[DFT (r2SCAN)] GePb4C4Sn in I-4, #82: cell volume per atom = 20.2 Å^3/atom
[optB86b-vdW] BiAlTe3 in P2_1/m, #11 (remark: doubtful: it includes the strain energy of another functional's geometry): formation energy from the elements = -0.27 eV atom⁻¹
[WC] Ca3Zn2Ga in P4/mmm, #123: incompressibility = 41 GPa
[DFT (PBEsol)] Ta3Ga in P4/mmm: lowest Γ-point phonon frequency excluding acoustic modes (imaginary reported as negative) = 115.0 cm-1
[DFT (PBEsol)] ZrMo3N2 in Amm2: formation energy from the elements = -0.63 eV atom⁻¹
[MACE-MPA-0 (machine-learned potential)] ZrTi3Mo6Cr2 in R3m, #160: elastic constant C44 = 53.16 GPa, ν_H = 0.339, longitudinal wave velocity of the polycrystalline aggregate = 5.869 km s⁻¹, v_t (polycrystal) = 2.898 km s⁻¹, elastic-constant Debye temperature T_D = 381.7 K
[AM05] Ga4AlSb5 in I-4m2, #119: cell volume per atom = 28.9 Å^3/atom
[hybrid DFT (HSE06)] In3Ga2Sb5 in Cm: calculated electronic band gap = 0.35 eV
[r²SCAN+D3(BJ)-ATM+SOC] NaLuTe2 in R-3m, #166: formation energy from the elements = -1.50 eV atom⁻¹
[sX-LDA] In2Ga2AlSb5 in R3m: calculated electronic band gap = 0.00 eV
[TM] LiFeO6Cl in P312, #149: calculated electronic band gap = 0.15 eV
[rVV10] ottemannite Sn2S3 in Pnma (remark: without LO-TO splitting): maximum zone-center phonon frequency (no LO-TO splitting) = 294 cm-1
[hybrid DFT (HSE06)] NaBiHf2O6 in Imm2, -2% uniaxial strain along [001]: calculated electronic band gap = 4.16 eV
[hybrid DFT (HSE06)] ZrS in P4/nmm, #129, +1.6% (110) biaxial strain, out-of-plane dimension fixed: near-Fermi-level density of states (DOS, window half-width ≈ 0.2 eV) = 0.563 states/eV per atom
[PET-OMAD-S+D3(BJ) (machine-learned potential)] Hf2GeN4 in I-42d, #122, uniaxial strain ∥ [001]: +2.4%, transverse dimensions constant: strain energy = 6.378 meV/atom, uniaxial stress (tension positive) = 6.675 GPa
[DFT (r2SCAN)] CoMo3 in Immm, #71, uniaxial strain ∥ [001]: +1%, transverse dimensions constant: near-Fermi-level density of states (DOS, window half-width ≈ 0.2 eV) = 0.742 states/eV per atom, average v_F = 4.559 10⁵ m/s, spin polarization near the Fermi level = 6.33 %, maximum site-projected spin moment = 1.877 μ_B
[DFT-LDA] NaCaTeI in R3m, #160: calculated direct band gap = 2.378 eV
[N12] LuIr in P6_3/mmc, #194, ε_[0001] = -2.4%, uniaxial (remark: doubtful): strain energy = 3.243 meV/atom
[LAK] Li4NF in R-3m, #166: cell volume per atom = 9.9 Å^3/atom
[HSEsol] 1T-SnSe2 in P-3m1, #164: calculated electronic band gap = 1.22 eV; vs experiment: band gap 1.03 eV (CdI2 type, single crystal, 77 K, indirect, forbidden transitions, phonon energy ignored, optical absorption edge)
[DFT (PBEsol)] Li2HgSiS3Te in Cm, #8: formation energy from the elements = -0.76 eV atom⁻¹
[vdW-DF] pseudocubic Si3P4 in P-43m, #215 (remark: without LO-TO splitting): maximum zone-center phonon frequency (no LO-TO splitting) = 487 cm-1; vs experiment: Si3P4 (P-43m): highest zone-centre phonon 494 cm⁻¹ (nanostructure, infrared absorption)
[HISS] Ga2Al4N3As3 in Cm, +0.8% uniaxial strain along [100] (remark: doubtful): calculated direct band gap = 0.722 eV
[DFT (r2SCAN)] CaBiAsO6 in P312, #149: density ρ = 5.915 g/cm3, mean NN distance = 1.939 Å, unit cell dimension a = 5.204 Å, unit-cell parameter c = 5.027 Å, average nearest-neighbor distance around Bi (CN = 6) = 2.097 Å, average nearest-neighbor distance around As (CN = 6) = 1.851 Å
[DFT (PBEsol)] Cd3Sn in Pm-3m, #221: formation energy from the elements = 0.04 eV atom⁻¹
[hybrid DFT (HSE06)] ZrSi2C3 in Imm2, #44, ε_[010] = -3%, uniaxial: unit cell dimension a = 3.205 Å, lattice parameter b = 9.614 Å, unit-cell parameter c = 4.658 Å, density ρ = 4.245 g/cm3, mean NN distance = 1.921 Å, shortest bond length from C to its first coordination sphere = 1.876 Å
[DFT (r2SCAN)] HfScTa2Ga2 in Imma, #74: cell volume per atom = 18.9 Å^3/atom
[HSE03] KCuS in Cmcm: calculated electronic band gap = 2.79 eV
[DFT (r2SCAN)] TiNb5W2Al4 in I4mm, #107, strained +1.2% in shear between [110] and [001]: lowest Γ-point phonon frequency excluding acoustic modes (imaginary reported as negative) = 44.63 cm-1
[DFT (r2SCAN)] GaAl2N3 in Immm, #71, under 6 GPa: calculated electronic band gap = 3.58 eV; vs experiment: GaAl2N3 (alloy, P63mc): band gap 4.87 eV (film, optical transmittance and reflectance)
[hybrid DFT (HSE06)] MoRu2 in C2/c, #15, at the lattice parameters of MoNi2: near-Fermi-level density of states (DOS, window half-width ≈ 0.2 eV) = 0.559 states/eV per atom
[DFT (PBEsol)] Cd2Hg3STe4 in R3m: cell volume per atom = 32.4 Å^3/atom